First-principles data

NbRu5Si4 in P4/mmm, (110) slab, d_slab = 4.1 Å / r2SCAN / E_vac − EF: 4.65 eV
BaMnP2S8 in P-3, (11-20) surface, 8.7 Å film / PBEsol / ionization potential: 5.69 eV
Y3Sc2InN6 in P-3m1, neutral Y vacancy (site 1 of 2), 48-atom cell / r2SCAN (remark: doubtful: the moment doesn't fit the electron count, so bands are partly filled on this k-mesh) / total magnetic moment per cell: 2.144 Bohr magnetons / largest local magnetic moment (spin contribution): 0.336 Bohr magnetons
TiTaN in P3m1, O substituting for N, 1 in 9 / PBEsol / electronic density of states near the Fermi level (within about 0.4 eV): 0.349 states/eV per atom
Hg2SSe in I-42d / r2SCAN+rVV10 / heat of formation: -0.24 eV/atom
CdO in Fm-3m / PBEsol / electronic density of states near the Fermi level (within about 0.4 eV): 0.299 states/eV per atom
pyrite-type SnO2 in Pa-3 / N12 / computed maximum bandgap in the neighbourhood of the Fermi energy: 1.088 eV / computed HOMO-LUMO gap: 1.088 eV [measured: SnO2 (P42/mnm): band gap 3.6 eV (300 K, optical)]
Cu7BiO12 in Im-3, neutral C interstitial, 40-atom cell, from the pure elements / vdW-DF2 (remark: doubtful: it includes the strain energy of another functional's geometry) / formation energy: 1.40 eV
Ta2Ru5Al3 in P-1, neutral antisite Al on the Ta sublattice, 30-atom supercell / SG4 / electronic density of states near the Fermi level (within about 0.4 eV): 0.477 states/eV per atom
TiNb5Al2C4 in P-3m1, neutral Ti-on-Al antisite, 48-atom cell / HSE06 / electronic density of states near the Fermi level (within about 0.4 eV): 0.269 states/eV per atom
WTi3C4 in I4/mmm / PBEsol / electronic density of states near the Fermi level (within about 0.4 eV): 0.293 states/eV per atom
AgGa3Al in P63mc / PBEsol (remark: doubtful) / electronic density of states near the Fermi level (within about 0.4 eV): 0.332 states/eV per atom
La2Au7Al3 in P2/m, Ga substituting for Al (next to 2 Al and 6 Au), 1 in 6 / r2SCAN / substitutional energy: 0.28 eV
Zr4FeCo3 in I4/mmm / r2SCAN / mean atomic volume: 16.4 Å³ per atom
Bi10Se3 in R-3m, Te incorporated on the Se sublattice (3-fold site), 1 of 12 replaced / r2SCAN+D3(BJ)-ATM / substitutional energy: 0.24 eV
RbAu2PSe4 in I222 / r2SCAN / heat of formation: -0.44 eV/atom
Sr2OsO6 in P-3, Sc incorporated on the Sr sublattice, 1 of 6 replaced / r2SCAN / total magnetic moment per cell: 1 Bohr magnetons / largest local magnetic moment (spin contribution): 0.243 Bohr magnetons
LaAu in Pnma, (001) slab, d_slab = 11.8 Å / r2SCAN / ⟨dNN⟩: 3.044 Å / film thickness (nucleus to nucleus): 10.57 Å / shortest interatomic distance: 2.967 Å
Sc2PAs in R-3m, Sb incorporated on the P sublattice, 1 of 13 replaced / r2SCAN+rVV10+SOC / electronic density of states near the Fermi level (within about 0.4 eV): 0.130 states/eV per atom
BaIr2Sn2 in Fddd / HSE06 (remark: doubtful: it includes the strain energy of another functional's geometry) / heat of formation: -0.47 eV/atom
Fe2Pd6Au in Fmmm, neutral Pd-on-Fe antisite, 27-atom cell / r2SCAN+rVV10 / electronic density of states near the Fermi level (within about 0.4 eV): 0.683 states/eV per atom / spin polarization near EF: -47.78 % / largest local magnetic moment (spin contribution): 3.561 Bohr magnetons
LaZrTe3 in C2/m, (110) surface, 7.8 Å film / HSE06 (remark: doubtful: it includes the strain energy of another functional's geometry) / surface energy per unit area: 0.45 J/m2
LaPtAs in P-6m2, (11-20) slab, d_slab = 10.8 Å / r2SCAN / ⟨dNN⟩: 2.690 Å / film thickness (nucleus to nucleus): 9.033 Å / shortest interatomic distance: 2.491 Å
MgRuRhSi in F-43m, (110) surface, 12.6 Å film / r2SCAN+SOC (remark: doubtful: it includes the strain energy of another functional's geometry) / surface energy per unit area: 1.92 J/m2